Calculated properties

formula & space group & case & theory & remark & result & experiment \\
\hline
NiAs-type AlAs (11-20) & P63/mmc, hexagonal & 7.5 Å film & DFT-PBE & doubtful: it includes the strain energy of another functional's geometry & surface energy σ 0.3 J/m^2 & - \\
IrCoAl2 & - & (110) thin film, about 8 Å thick & PW91 & - & vacuum work function 5.0 eV & - \\
Ga2BAl3N6 & P31m & - & PET-MAD-S 1.6 (machine-learned potential) & - & V/N 10 A^3/atom & - \\
TaWSe4 & P-6m2, hexagonal & - & TPSS & - & mean density of states in a window of roughly ±0.4 eV centred on EF 0.366 states/eV per atom & - \\
HgZnO2 (1 1 0) & Cmmm, orthorhombic & 12.2 Å film & DFT-PBE & - & surface energy σ 0.2 J/m^2 & - \\
Si3C2Ge (1 1 0) & C2221, orthorhombic & 13.7 Å film & DFT-PBE & - & CBM depth below vacuum 4.1 eV & - \\
omega-Ti (0001) & - & 7.5 Å film & DFT-PBE & - & vacuum work function 3.7 eV & Ti (P63/mmc): work function = 4.45 eV ((0001) face) \\
rocksalt SnSe & - & substitutional aluminum on the tin site (Al_Sn), 1 in 16 & DFT-PBE & doubtful: it includes the strain energy of another functional's geometry & substitution energy E_sub 0.4 eV & - \\
KSbSe2 (0 0 1) & P2/c, monoclinic & 6.3 Å film & HSE06@PBE & - & VBM depth below vacuum 5.3 eV & - \\
BaSrZr2O6 & Pmn21, orthorhombic & - & SevenNet-l3i5 (machine-learned potential) & - & polycrystalline transverse sound velocity 3.665 km s⁻¹; θD^el 494.1 K & - \\
tetragonal ZrO2 (1 0 0) & - & 7.2 Å film & DFT-PBE & - & VBM depth below vacuum 5.8 eV & - \\
wurtzite ZnTe (11-20) & - & 4.2 Å film & HSE06@PBE & - & VBM depth below vacuum 6.1 eV & ZnTe (phase not stated): ionisation energy = 5.76 eV (photothreshold) \\
Ti3Cr2N5 & C2/m, monoclinic & - & DFT-PBEsol & - & net magnetic moment μ 0.4 μ_B/atom & - \\
Sn (0001) & P63/mmc, hexagonal & 7.7 Å film, hydrogen-capped & DFT-PBE & - & surface energy referenced to the bulk and molecular H2 0.368 J/m^2 & - \\
Ga2BiSe4 & P4/nnc, tetragonal & neutral missing gallium atom (v_Ga) (site 1 of 2), 28-atom cell & DFT-PBEsol & doubtful: the moment doesn't fit the electron count, so bands are partly filled on this k-mesh & total spin moment ms of the cell 0.772 Bohr magnetons; largest local spin magnetic moment μ_spin 0.032 Bohr magnetons & - \\
PtI2 & P-1 & Au substituting for Pt, 1 in 12 & DFT-PBE & doubtful & total spin moment ms of the cell 0.491 Bohr magnetons; largest local spin magnetic moment μ_spin 0.097 Bohr magnetons & - \\